Simulation summary

Crystal, Space group, Case, expt., Method, Remark, Result
InAlN2, "P3m1, no. 156", same cell size and shape as InGaN2, -, DFT (PBEsol), without LO-TO splitting, highest-frequency Γ mode without LO–TO splitting 671 1/cm
α-Co2Si, -, non-spin-polarized, -, DFT (PBE), -, D(E) averaged from about 0.4 eV below to about 0.4 eV above EF 1.038 states/eV per atom; energy relative to the ferromagnetically initialized state 5.46 meV per Co atom
AlBP2, "Pm, no. 6", "ε_[001] = -1%, uniaxial", -, CHGNet 0.3.0 (machine-learned potential), -, V/N 15.7 Å³ per atom
Mg2Re2O7, "Fd-3m, no. 227", -, -, PET-OMat-S (machine-learned potential), -, incompressibility 151 GPa
Li2AuAgSn2, "P-6m2, no. 187", -, -, rSCAN, -, D(E) averaged from about 0.2 eV below to about 0.2 eV above EF 0.252 states/eV per atom
Ti2IrPdSi4, "Pm, no. 6", -, -, r2SCAN+rVV10, doubtful: it includes the strain energy of another functional's geometry, E_f -0.54 eV atom⁻¹
Co5Cu3, P-6m2, "+2.4% biaxial strain in the (0001) plane, other dimensions held", -, DFT (PBE), -, magnetization M 1.07 μB/atom
HfV3N4, "Cmmm, no. 65", -, -, r2SCAN meta-GGA, doubtful, D(E) averaged from about 0.2 eV below to about 0.2 eV above EF 0.511 states/eV per atom; electron spin polarization in an energy window around EF 40.07 %; maximum site-projected spin moment 1.552 Bohr magnetons
NbP, "I41md, no. 109", +1% biaxial (001) strain at constant perpendicular cell length, -, MACE-MPA-0 (machine-learned potential), -, strain energy 4.677 meV per atom; mean biaxial stress (tension positive) 4.644 GPa
K2AgGaCl6, "Fm-3m, no. 225", -, -, HSE06@PBE, -, theoretical E_gap 2.04 eV
ZrTiH2, Pmm2, -, -, DFT (PBE), -, a 3.088 Å; b 3.113 Å; unit cell dimension c 14.42 Å; ρ_calc 5.071 g/cm³; nearest-neighbor distance averaged over all atoms 1.939 Å
WMoO6, P4mm, -2.4% biaxial strain in the (001) plane, -, DFT-LDA, doubtful: the gap is so narrow that the bands may be crossed or inverted, theoretical E_gap 0.10 eV
Cd2ZnS3, "I-4m2, no. 119", -, -, DFT (PBE), -, incompressibility 58 GPa
Bi2O2Se, "I4/mmm, no. 139", -, volume = 18.49 Å³/atom (diffraction), SevenNet-0 (machine-learned potential), -, V/N 19.1 Å³ per atom
Ga3Al3NP5, "Cm, no. 8", "ε_[010] = +2%, uniaxial", -, MACE-MPA-0+D3(BJ) (machine-learned potential), -, V/N 18.7 Å³ per atom
Mg2Zn3O5, Cm, -1.5% biaxial strain in the (001) plane, "Zn0.6Mg0.4O (alloy, wurtzite, P63mc): optical gap = 4.35 eV (film, 298 K, approximate, excitonic absorption edge, barrier layers, optical transmittance)", AM05, -, theoretical E_gap 1.73 eV
Sc2InN3, Immm, -, -, LAK, -, "theoretical direct gap Eg,dir 2.283 eV"
ScAlTe2H2, Pmm2, -, -, DFT (PBEsol), -, ρ_calc 5.413 g/cm³; nearest-neighbor distance averaged over all atoms 2.227 Å; a 3.408 Å; b 3.934 Å; unit cell dimension c 7.533 Å; mean distance d_avg of the 2 nearest atoms from the Al site 1.821 Å
Ba2TiNbO6, "P4/mmm, no. 123", -, -, DFT (PBEsol), without LO-TO splitting, highest-frequency Γ mode without LO–TO splitting 596 1/cm
C15 CaPd2, "Fd-3m, no. 227", -, -, DFT (PBEsol), -, V/N 18.3 Å³ per atom
AgP2VSe6, "C2, no. 5", -, saturation moment per atom = 0.15 μB (isothermal magnetization), r2SCAN+rVV10, -, magnetization M 0.20 μB/atom
Ag2PbGeTe4, "Ama2, no. 40", "biaxial ε∥ = -2.4%, (001) plane", -, HSE06@PBE, -, theoretical E_gap 0.90 eV
Cu2AlGaO4, P-3m1, -, -, DFT-LDA, -, stiffness matrix element C33 575.9 GPa; stiffness matrix element C44 35.86 GPa; ν (Hill average) 0.321; polycrystalline longitudinal elastic wave velocity vl 6.968 km s⁻¹; aggregate shear-wave velocity VS 3.577 km s⁻¹; ΘD (elastic) 550.5 K
AlB7P8, P-6m2, -, -, PBE+D3(BJ), -, V/N 16.1 Å³ per atom
ZnAl, "R-3m, no. 166", "biaxial ε∥ = +2%, (0001) plane", -, PET-OMAD-S (machine-learned potential), -, minimum optical phonon frequency ω_min at the Γ point (imaginary modes negative) 156.7 1/cm
RuFe2Ni, "P4/mmm, no. 123", "ε_[001] = +3%, uniaxial", -, DFT (PBEsol), -, V/N 11.6 Å³ per atom
TiSnSe4, P3m1, +2% biaxial strain in the (0001) plane, -, PBE+D3(BJ), -, (0001) out-of-plane strain -2.314 %
Cr3C2N, P-62m, +0.8% biaxial strain in the (0001) plane, -, PET-MAD-S 1.6 (machine-learned potential), -, strain energy 1.696 meV per atom; mean biaxial stress (tension positive) 4.205 GPa
TaCl2Br2, "Cm, no. 8", at 3 GPa, -, PBE+D3(BJ), -, a 11.52 Å; b 6.829 Å; unit cell dimension c 8.154 Å; ρ_calc 5.753 g/cm³; nearest-neighbor distance averaged over all atoms 2.426 Å
rock salt BaTe, -, -, "density = 5.13 g/cm³ (298 K), a = 6.99 Å (rock-salt, 298 K)", DFT (PBEsol), -, ρ_calc 5.199 g/cm³; nearest-neighbor distance averaged over all atoms 3.485 Å; a 6.969 Å; mean distance d_avg of the 6 nearest atoms from the Te site 3.485 Å
Cd2MgMoO6, "I4/m, no. 87", -, -, DFT (PBE), -, V/N 11.9 Å³ per atom
Na3Li2F5, "R-3m, no. 166", -, -, DFT (PBE), -, effective mass of electrons 0.67 m_e